mullite-type Bi2Fe2Ga2O9: theory against experiment

Volume: lab: 13.39 Å³/atom (diffraction) | calculated: PBE+U 13.95 Å³/atom; r2SCAN+U 13.44 Å³/atom